* orthorhombic Cu2HgZrSe2Te2 (Fmm2), +2% (100) biaxial strain, out-of-plane dimension fixed: r2SCAN meta-GGA (remark: without LO-TO splitting) top optical phonon 243 cm-1
* rhombohedral PdPt (R-3m): DFT (PBEsol) (remark: without LO-TO splitting) top optical phonon 223 cm-1
* TiCl2 (R3m): HSE06+D3 (remark: without LO-TO splitting) top optical phonon 417 cm-1
* trigonal LiIrTe2 (P-3m1), strained +4.5% in shear between [11-20] and [1-100]: BEEF-vdW (remark: doubtful: the differences between the cells may be largely numerical noise or rounding; without LO-TO splitting) top optical phonon 316 cm-1
* orthorhombic Ni4AgIn (Cmmm): r2SCAN meta-GGA (remark: without LO-TO splitting) top optical phonon 240 cm-1
* tetragonal TaTe4 (tantalum tetratelluride) (P4/mcc): r2SCAN meta-GGA (remark: without LO-TO splitting) top optical phonon 177 cm-1
* L12 trinickel aluminide, +1.6% (001) biaxial strain, out-of-plane dimension fixed: EAM (force field) (remark: without LO-TO splitting) top optical phonon 364 cm-1
* cubic AgInC4N4 (P-43m): PET-OMat-S (machine-learned potential) (remark: without LO-TO splitting) top optical phonon 2253 cm-1
* Sn2Ge5C (Cmm2): r2SCAN meta-GGA (remark: without LO-TO splitting) top optical phonon 494 cm-1
* LaThN2I (P21/m), at 2 GPa: DFT (PBEsol) (remark: without LO-TO splitting) top optical phonon 604 cm-1
* AlB2-type hafnium diboride, (10-10)-plane biaxial strain: +1.5%: PET-MAD-S 1.6 (machine-learned potential) (remark: without LO-TO splitting) top optical phonon 755 cm-1
* Ta4CO (C2/m), on the lattice of Ta4CN: DFT (PBEsol) (remark: without LO-TO splitting) top optical phonon 675 cm-1
* tetragonal Hf2TiInC (P4/mmm): PET-OMat-S (machine-learned potential) (remark: without LO-TO splitting) top optical phonon 597 cm-1
* alpha-titanium (P63/mmc), (10-10)-plane biaxial strain: -1.2%: PET-MAD-S 1.6 (machine-learned potential) (remark: without LO-TO splitting) top optical phonon 201 cm-1
* tetragonal MgCeSn (I4/mmm), (100)-plane biaxial strain: +1%: DFT (PBEsol) (remark: without LO-TO splitting) top optical phonon 240 cm-1
* orthorhombic Hf3NbCN3 (Immm): DFT (PBEsol) (remark: without LO-TO splitting) top optical phonon 611 cm-1
* rhombohedral Ga2BiAs (R3m): DFT (PBEsol) (remark: without LO-TO splitting) top optical phonon 238 cm-1
* orthorhombic HfO2 (hafnia) (Pmn21), strained +1.12% in shear between [100] and [010]: DFT (PBEsol) (remark: without LO-TO splitting) top optical phonon 681 cm-1; vs measured: unstrained HfO2 (P21/c): highest zone-centre phonon = 773 cm⁻¹ (Raman scattering)
* LaZrNi2Ge2 (P-3m1): DFT (PBEsol) (remark: without LO-TO splitting) top optical phonon 245 cm-1
* tetragonal LaLu2In (P4/mmm): DFT (PBEsol) (remark: without LO-TO splitting) top optical phonon 128 cm-1
* B3 aluminum antimonide, (001)-plane biaxial strain: -1.2%: HSE06 hybrid DFT (remark: without LO-TO splitting) top optical phonon 326 cm-1; vs measured: unstrained AlSb (F-43m): highest zone-centre phonon = 319 cm⁻¹ (infrared reststrahlen reflectivity)
* tetragonal Pt2AuZn3 (P4/mmm), 3 GPa: DFT (PBEsol) (remark: without LO-TO splitting) top optical phonon 221 cm-1
* LaRhIn2 (Cmcm): HSE06 hybrid DFT (remark: without LO-TO splitting) top optical phonon 160 cm-1
* tetragonal ScTiAu4Al2 (P4/mmm): MACE-MPA-0 (machine-learned potential) (remark: without LO-TO splitting) top optical phonon 244 cm-1
* cubic Sr6SnSiNF (F-43m): r2SCAN meta-GGA (remark: without LO-TO splitting) top optical phonon 398 cm-1
* zinc-blende aluminium phosphide, uniaxial strain ∥ [111]: +3.6%: r2SCAN+D3(BJ)-ATM (remark: without LO-TO splitting) top optical phonon 437 cm-1; vs measured: unstrained AlP (zincblende, F-43m): zone-centre TO phonon = 439.4 cm⁻¹ (single crystal)
* tetragonal Pd4Se (P-421c): DFT (PBEsol) (remark: without LO-TO splitting) top optical phonon 230 cm-1
* PdCo2InSb (P3m1): DFT (PBEsol) (remark: without LO-TO splitting) top optical phonon 288 cm-1
* Cd3Hg2S3Se2 (R3m): Stillinger-Weber (force field) (remark: without LO-TO splitting) top optical phonon 368 cm-1
* cubic ScIr2Pb (Fm-3m): DFT (PBEsol) (remark: without LO-TO splitting) top optical phonon 223 cm-1
* tetragonal AuAg3 (I4/mmm), (001)-plane biaxial strain: -3%: r2SCAN meta-GGA (remark: without LO-TO splitting) top optical phonon 158 cm-1
* monoclinic Sn6S5Se (C2/m): SevenNet-l3i5 (machine-learned potential) (remark: without LO-TO splitting) top optical phonon 201 cm-1